First-principles data

When Sn2CSiO8 (space group C2, No. 5) (+1% (100) biaxial strain) is calculated with HSE06@PBE, the calculated energy band gap is 4.19 eV.
When AlMn2V (space group P42/mmc, No. 131) is calculated with DFT (LDA) (remark: doubtful), the net magnetic moment μ is 0.46 μB/atom. In experiments on AlMn2V (Fm-3m), the saturation moment per atom is 0.475 μB (4.2 K, magnetisation).
When SiC (space group P3m1) is calculated with DFT-PBE, the calculated minimum direct band gap is 2.854 eV. Experimentally, SiC (cubic, F-43m) has a smallest direct gap of 6.0 eV (300 K).
When Al2NiTi (space group Pmc21, No. 26) is calculated with PET-OMat-S (machine-learned potential), the modulus of rigidity (Hill average) is 31.58 GPa, the E_Hill is 87.17 GPa, the isotropic Poisson ratio (VRH) is 0.380, the polycrystalline longitudinal elastic wave velocity v_l is 5.944 km s⁻¹, the transverse acoustic velocity v_T in polycrystalline form is 2.614 km s⁻¹ and the elastic-constant Debye temperature T_D is 361.0 K.
When Pb3La (space group Pm-3m, No. 221) is calculated with DFT-r2SCAN, the bulk modulus is 52 GPa.
When Ag2MgGeTe4 (space group I-4, No. 82) (-1.6% (001) biaxial strain) is calculated with HSE06@PBE (remark: doubtful: the step to a band edge, which was taken from another method's bands, may not hold here), the calculated energy band gap is 0.98 eV.
When EuIn2As2 (space group P63/mmc) is calculated with DFT-PBEsol, the cell length a is 4.210 angstrom, the c-axis length is 17.51 angstrom, the mass density is 6.567 g cm⁻³, the mean nearest-neighbor separation is 2.768 angstrom, the smallest first-neighbour distance of arsenic is 2.703 angstrom and the maximum first-shell bond length around arsenic is 3.027 angstrom. In the lab, EuIn2As2 (P63/mmc) shows a = 4.207, c = 17.849 Å (hexagonal, single crystal, 150 K, single-crystal X-ray diffraction) and a density of 6.438 g/cm³ (hexagonal, single crystal, 90 K, calculated from X-ray cell).
When Ni3PtFe2Mn2 (space group Amm2, No. 38) is calculated with DFT-PBE (remark: doubtful: it includes the strain energy of another functional's geometry), the E_form is -0.06 eV/atom.
When a two-dimensional (2D) nanosheet of Sn2STe (under an in-plane biaxial strain of +2%) is calculated with PET-OMat-S (machine-learned potential), the energy relative to the unstrained structure is 7.616 meV per atom and the mean normal membrane stress (tension positive) is 1.192 N/m.
We ran DFT-PBEsol on Nb2SrBa3O9 (space group P-3m1, No. 164) (+2% [0001] uniaxial strain) and found that its calculated energy band gap is 3.06 eV.
We ran WC on RhPtCoRu (space group P4mm, No. 99) (remark: doubtful) and found that its net magnetic moment μ is 0.38 μB/atom.
When Zn2CuO3 (space group P3m1, No. 156) is calculated with MACE-MPA-0 (machine-learned potential), the modulus of rigidity (Hill average) is 28.64 GPa, the E_Hill is 79.73 GPa, the elastic stiffness constant C11 is 182.2 GPa, the elastic stiffness constant C12 is 106.6 GPa, the elastic stiffness constant C13 is 85.63 GPa and the elastic stiffness constant C33 is 188.7 GPa.